Computed values

compound & symmetry & system & theory & remark & result & measured \\
\hline
Lu2O2S & P-3m1 & Cl substituting for O, 1 in 12 & r2SCAN meta-GGA & - & calculated widest band gap in the vicinity of the Fermi level 3.409 eV; calculated E_gap (HOMO-LUMO) 0.000 eV & undoped Lu2O2S (P-3m1): band gap 4.48 eV (powder, diffuse reflectance) \\
wolframite NiWO4 & - & palladium-on-nickel substitution (PdNi), with 12.5% palladium & HISS & not the ground state & calculated widest band gap in the vicinity of the Fermi level 4.000 eV; calculated E_gap (HOMO-LUMO) 4.000 eV; net magnetic moment of the simulation cell (spin only) 12 Bohr magnetons; maximum spin magnetic moment on a single atom 1.787 Bohr magnetons & undoped NiWO4 (wolframite, P2/c): band gap 2.97 eV \\